{"formula": "brucite MgH₂O₂", "sg": "No. 164", "case": "6 GPa", "experiment": "MgH2O2 (P-3m1) at ambient pressure: volume 8.20 Å³/atom (diffraction)", "xc": "r²SCAN+D3(BJ)", "average volume per atom [A^3/atom]": 7.1}
{"formula": "B1 CaS", "case": "1 GPa", "experiment": "CaS (Fm-3m) at ambient pressure: volume 23.03 Å³/atom (diffraction)", "xc": "DFT (LDA)", "average volume per atom [A^3/atom]": 21.6}
{"formula": "D022 VAl₃", "sg": "No. 139", "xc": "DFT-PBEsol", "average volume per atom [A^3/atom]": 14.4}
{"formula": "hcp Zn", "sg": "P63/mmc", "experiment": "volume 15.21 Å³/atom (diffraction)", "xc": "DFT-PBEsol", "average volume per atom [A^3/atom]": 14.0}